Simulation summary

monoclinic Zn2SeO5 (space group C2/c, no. 15) was studied in DFT (r2SCAN), where its volume equals 10.2 Å³ per atom.

Within DFT (r2SCAN), tetragonal copper zinc aluminum selenide CuZn2AlSe4 (space group I-4, no. 82) is found to have a volume of 22.1 Å³ per atom.

tetragonal Ga2SbP (space group I-42d, no. 122) was studied in r²SCAN+rVV10, where its volume equals 23.9 Å³ per atom.

Ta2Nb3C4 (space group C2/m) was studied in DFT (r2SCAN), where its volume equals 12.2 Å³ per atom.

TmNi4As2 (space group P42/mnm) was studied in DFT (r2SCAN), where its volume equals 13.6 Å³ per atom.

monoclinic gallium rhodium tin oxide Ga16RhSn7O32 (space group Cm, no. 8) was studied in DFT (r2SCAN), where its volume equals 14.7 Å³ per atom.

PX-phase PbTiO3 was studied in r²SCAN+U, where its volume equals 14.8 Å³ per atom. When PbTiO3 (I4/m) is measured, the volume is 14.65 Å³/atom (293 K, diffraction).

Within DFT (r2SCAN), zinc-blende YN is found to have a volume of 18.3 Å³ per atom. Measurements on YN (Fm-3m) find a volume of 14.50 Å³/atom (diffraction).

Within r²SCAN+U, monoclinic KMo(PO4)2 (space group C2/m, no. 12) is found to have a volume of 14.4 Å³ per atom. In the lab, KMo(PO4)2 (P21/c) shows a volume of 14.26 Å³/atom (diffraction).

Within DFT (r2SCAN), orthorhombic sodium gold germanide NaAuGe (space group Imm2, no. 44) is found to have a volume of 20.1 Å³ per atom. When NaAuGe (Imm2) is measured, the volume is 20.09 Å³/atom (diffraction).

Within DFT-PBEsol, hexagonal niobium sulfide NbS (space group P-6m2, no. 187) is found to have a volume of 15.2 Å³ per atom. As measured, it has a volume of 15.55 Å³/atom (diffraction).

Within DFT (r2SCAN), Li6Zr2O7 (space group C2/c) is found to have a volume of 10.4 Å³ per atom. When Li6Zr2O7 (C2/c) is measured, the volume is 10.46 Å³/atom (diffraction).

CaSnSe2 (space group I41/amd) was studied in DFT (r2SCAN), where its volume equals 26.9 Å³ per atom.

monoclinic indium sulfide In2S5 (space group C2/m, no. 12) was studied in r²SCAN+rVV10, where its volume equals 23.6 Å³ per atom.

Within DFT (r2SCAN), monoclinic Ca-Mg-Sn compound Ca3Mg7Sn4 (space group C2/m, no. 12) is found to have a volume of 25.8 Å³ per atom.

monoclinic manganese iron gallium nitride Mn2FeGaN (space group C2/m, no. 12) was studied in DFT (r2SCAN), where its volume equals 12.0 Å³ per atom.

Ag2ZnSnS4 (space group I-42m) was studied in r²SCAN+rVV10, where its volume equals 22.6 Å³ per atom.

Within DFT (r2SCAN), tetragonal Tl2BeSiTe4 (space group I-42m, no. 121) is found to have a volume of 30.2 Å³ per atom.

Within DFT (r2SCAN), monoclinic yttrium palladium arsenide Y3Pd7As4 (space group C2/m, no. 12) is found to have a volume of 17.8 Å³ per atom.

Sb2Te2S (space group R-3m) was studied in optB86b-vdW, where its volume equals 29.7 Å³ per atom.

Within DFT (r2SCAN), trigonal scandium magnesium nitride Sc2Mg2N (space group P-3m1, no. 164) is found to have a volume of 18.7 Å³ per atom.

Within r²SCAN+rVV10, trigonal Cd5TeSe4 (space group P3m1, no. 156) is found to have a volume of 29.6 Å³ per atom.

tetragonal copper zirconium telluride Cu4ZrTe4 (space group I-42m, no. 121) was studied in r²SCANh, where its volume equals 25.0 Å³ per atom.

orthorhombic Hf-Rh-Ga compound HfRhGa2 (space group Cmcm, no. 63) was studied in DFT (r2SCAN), where its volume equals 16.2 Å³ per atom.